First-principles data

Ba₃InO [Pm3̄m, #221] (+3% biaxial (001) strain at constant perpendicular cell length) was studied in rev-vdW-DF2, where its calculated band gap equals 0.00 eV.
Within PBE0, hexagonal Al₄C₄Si (uniaxial ε_[11̄00] = +3%, ε⊥ = 0) is found to have a calculated band gap of 2.48 eV. When unstrained Al4C4Si (hexagonal wurtzite-type Al4C4Si, P63mc) is measured, the band gap is 2.5 eV (phase modulated spectroscopic ellipsometry).